Simulation summary

[PBE+D3(BJ)] Ta2Pt2SSe7 (Pm), +2.25% biaxial strain in the (001) plane: lattice parameter a = 6.174 Å, unit cell dimension b = 3.629 Å, lattice parameter c = 11.29 Å, D_calc = 8.775 g/cm3, mean nearest-neighbour (NN) spacing = 2.508 Å, distance from platinum to the closest atom in its first coordination shell = 2.401 Å
[PBEsol] RuNi3Ge4 (Pm), +2.4% uniaxial strain along [001]: lattice parameter a = 5.512 Å, unit cell dimension b = 3.163 Å, lattice parameter c = 6.249 Å, D_calc = 8.653 g/cm3, mean nearest-neighbour (NN) spacing = 2.367 Å, distance from nickel to the closest atom in its first coordination shell = 2.335 Å
[PBEsol] ordered Sn0.2Si0.3Ge0.5 (I-4m2): lattice parameter a = 4.070 Å, lattice parameter c = 28.85 Å, D_calc = 4.758 g/cm3, mean nearest-neighbour (NN) spacing = 2.462 Å, distance from tin to the closest atom in its first coordination shell = 2.596 Å, longest Sn bond length in the first coordination shell = 2.596 Å
[r2SCAN] perovskite thallium manganese fluoride: lattice parameter a = 4.229 Å, D_calc = 6.943 g/cm3, mean nearest-neighbour (NN) spacing = 2.290 Å, distance from thallium to the closest atom in its first coordination shell = 2.991 Å, longest Tl bond length in the first coordination shell = 2.991 Å [measured: a = 4.251 Å (cubic perovskite, single crystal, 298 K), density 6.79 g/cm³ (cubic perovskite)]
[PBEsol] LaYAl2O6 (I-42m): lattice parameter a = 5.257 Å, lattice parameter c = 7.538 Å, D_calc = 6.022 g/cm3, mean nearest-neighbour (NN) spacing = 1.993 Å, distance from yttrium to the closest atom in its first coordination shell = 2.328 Å, longest Y bond length in the first coordination shell = 2.629 Å
[PBEsol] ordered In0.75Al0.25P0.5Sb0.5 (R3m), uniaxial [11-20] strain of +0.5%: lattice parameter a = 4.300 Å, lattice parameter c = 42.58 Å, D_calc = 4.928 g/cm3, mean nearest-neighbour (NN) spacing = 2.609 Å, distance from antimony to the closest atom in its first coordination shell = 2.668 Å, longest Sb bond length in the first coordination shell = 2.785 Å
[PBEsol] TlGaSeTe (P4mm), at p = 8 GPa: lattice parameter a = 3.382 Å, lattice parameter c = 7.524 Å, D_calc = 9.274 g/cm3, mean nearest-neighbour (NN) spacing = 2.919 Å, distance from selenium to the closest atom in its first coordination shell = 2.723 Å, longest Se bond length in the first coordination shell = 2.723 Å
[PBEsol] Ag2NiSn (Pmn21), (010)-plane biaxial strain: -2.4%: lattice parameter a = 4.447 Å, unit cell dimension b = 5.014 Å, lattice parameter c = 5.722 Å, D_calc = 10.23 g/cm3, mean nearest-neighbour (NN) spacing = 2.729 Å, distance from silver to the closest atom in its first coordination shell = 2.752 Å
[PBEsol] CrTiCN (Cm), at p = 1.5 GPa: lattice parameter a = 5.055 Å, unit cell dimension b = 2.986 Å, lattice parameter c = 5.034 Å, D_calc = 5.855 g/cm3, mean nearest-neighbour (NN) spacing = 2.048 Å, distance from carbon to the closest atom in its first coordination shell = 2.016 Å
[PBEsol] Li3Ni3AgO8 (R-3m), at p = 15 GPa: lattice parameter a = 5.704 Å, lattice parameter c = 13.17 Å, D_calc = 5.808 g/cm3, mean nearest-neighbour (NN) spacing = 1.912 Å, distance from silver to the closest atom in its first coordination shell = 2.072 Å, longest Ag bond length in the first coordination shell = 2.072 Å
[PBE] Heusler NbRu2Al: lattice parameter a = 6.182 Å, D_calc = 9.052 g/cm3, mean nearest-neighbour (NN) spacing = 2.677 Å [measured: a = 6.135 Å (diffraction)]
[PBE] Ti3Ta3Al2C4 (P-3m1), +2.4% biaxial strain in the (0001) plane: lattice parameter a = 3.171 Å, lattice parameter c = 18.65 Å, D_calc = 8.060 g/cm3, mean nearest-neighbour (NN) spacing = 2.289 Å, distance from tantalum to the closest atom in its first coordination shell = 2.191 Å, longest Ta bond length in the first coordination shell = 2.253 Å
[PBEsol] CdHgS2 (P3m1), P3m1 order with 50% unlike pairs: lattice parameter a = 4.146 Å, lattice parameter c = 20.24 Å, D_calc = 6.234 g/cm3, mean nearest-neighbour (NN) spacing = 2.530 Å
[PBEsol] IrNi7Si8 (Cm): lattice parameter a = 10.36 Å, unit cell dimension b = 6.667 Å, lattice parameter c = 5.655 Å, D_calc = 7.036 g/cm3, mean nearest-neighbour (NN) spacing = 2.286 Å, β (conventional cell) = 90.10 deg
[PBEsol] ordered Sn0.25Ge0.75Te (C2/m), uniaxial [001] strain of -0.8%: lattice parameter a = 14.08 Å, unit cell dimension b = 4.239 Å, lattice parameter c = 7.292 Å, D_calc = 6.561 g/cm3, mean nearest-neighbour (NN) spacing = 2.949 Å, distance from germanium to the closest atom in its first coordination shell = 2.923 Å
[LDA] Ge5Si6C5 (Cm), at p = 12 GPa: lattice parameter a = 15.05 Å, unit cell dimension b = 2.885 Å, lattice parameter c = 11.86 Å, D_calc = 4.868 g/cm3, mean nearest-neighbour (NN) spacing = 1.885 Å, distance from carbon to the closest atom in its first coordination shell = 1.653 Å